Simulation summary

crystal; symmetry; system; method; remark; result; experiment
alpha-Dy; -; -; revPBE+D3; -; compression modulus 41 GPa; bulk modulus = 38.4 GPa
zircon-type TbVO4; -; -; r2SCAN meta-GGA; -; "isotropic shear modulus 52.9 GPa; polycrystalline elastic modulus E 141 GPa; isotropic transverse contraction ratio 0.335; C11 260 GPa; C12 48.9 GPa; C13 89.2 GPa"; C11 = 240 GPa, C12 = 55 GPa
NaMnF3; Pnma; -; PBE+U; -; "C33 86.8 GPa; C44 21.3 GPa; C66 24.5 GPa"; -
monoclinic Ga2S3; Cc; -; PET-OMat, harmonic, on a structure that the potential relaxed and DFT didn't; without LO-TO splitting; top zone-centre optical mode 388 cm⁻¹; highest zone-centre phonon = 407 cm⁻¹ (powder, Raman scattering)
corundum-type Mg4Ta2O9; P-3c1; -; revPBE; the highest polar mode's; transverse optical phonon frequency at the Γ point 723 cm⁻¹; -
NbF5; C2/m; -; PET-OMATPES (a learned potential that was trained on r2SCAN), at its own relaxed structure and not DFT's; -; formation enthalpy -3.2 eV per atom; formation enthalpy = -1814 kJ/mol, or -3.133 eV per atom (at 298 K, by fluorine combustion calorimetry)
orthorhombic CrB; -; -; HSEsol; -; average volume per atom 8 Å³ per atom; volume = 8.55 Å³/atom (diffraction)
Tm2CdS4 thiospinel; -; -; revTPSS; -; lattice constant a 11.129 Å; a = 11.085 Å (spinel)
RuO2; P42/mnm; -; RPBE; without LO-TO splitting; top zone-centre optical mode 654 cm⁻¹; highest zone-centre phonon = 715 cm⁻¹ (rutile, B2g, highest of Raman-active modes only, Raman scattering)
inverse spinel NiFe2O4; Imma; geometry optimized at the r²SCAN+U level; G₀W₀@r2SCAN with spin-orbit coupling; -; calculated Eg 1.9 eV; -
tetragonal TbPO4; -; -; revPBE+D3; -; "isotropic shear modulus 59.7 GPa; polycrystalline elastic modulus E 157 GPa; isotropic transverse contraction ratio 0.318; C11 273 GPa; C12 27.0 GPa; C13 94.8 GPa"; -
orpiment (As2S3); -; -; r2SCAN-L; -; "lattice constant a 4.422 Å; b-axis length 9.996 Å; lattice parameter c 12.224 Å; unit-cell angle β 110.76 deg"; a = 4.263, b = 9.606, c = 12.184 Å (monoclinic alpha (orpiment), 300 K, P21/c setting, synchrotron powder XRD, on the paper's own axes)